DFT results

Q: What does r2SCAN+rVV10 give for ThMoSn2 in Pnma, No. 62?
A: The atomic volume is 24.5 Å³/atom.

Q: What does r2SCAN meta-GGA give for Sr3Ga2O6 in R-3m, No. 166?
A: The atomic volume is 16.2 Å³/atom.

Task: estimate the r2SCAN meta-GGA result for Ti3Pt7 in C2/m, No. 12.
Answer: atomic volume 15.2 Å³/atom

Q: What does r2SCAN+rVV10 give for ordered Mg0.2Hg0.8O in P3m1, No. 156?
A: The atomic volume is 15.8 Å³/atom.

Task: estimate the r2SCAN meta-GGA result for TiTa3N6 in P21/m, No. 11.
Answer: atomic volume 10.6 Å³/atom

Task: estimate the r2SCAN+rVV10 result for GeAs4Te8 in F-43m.
Answer: atomic volume 31.3 Å³/atom

Task: estimate the r2SCAN+rVV10 result for BaY2Se3 in P-3m1, No. 164.
Answer: atomic volume 26.9 Å³/atom

Task: estimate the r2SCAN meta-GGA result for MgTiN2 in R-3m, No. 166.
Answer: atomic volume 9.8 Å³/atom

Task: estimate the revTPSS result for ZnTi6N4 in Cmcm.
Answer: atomic volume 11.2 Å³/atom

Q: What does r2SCAN meta-GGA give for orthorhombic perovskite lanthanum gallate?
A: The atomic volume is 11.8 Å³/atom.
Experiment gives it a volume of 11.74 Å³/atom (diffraction).

Q: What does r2SCAN meta-GGA give for ZrCuGa in P63/mmc?
A: The atomic volume is 16.5 Å³/atom.

Q: What does r2SCAN meta-GGA give for Ca7FePt24O48 in Cmmm, No. 65?
A: The atomic volume is 11.8 Å³/atom.

Task: estimate the r2SCAN meta-GGA result for ScPtP in Pnma.
Answer: atomic volume 15.8 Å³/atom

Task: estimate the r2SCANh result for Ag16Ga7Al8SbS32 in P1, No. 1 (no spin).
Answer: atomic volume 21.6 Å³/atom

Q: What does r2SCAN+rVV10 give for La5SbTe4 in I4/mmm, No. 139?
A: The atomic volume is 33.9 Å³/atom.

Q: What does DFT (PBEsol) give for MgHfIr2 in Fm-3m, No. 225?
A: The atomic volume is 15.8 Å³/atom.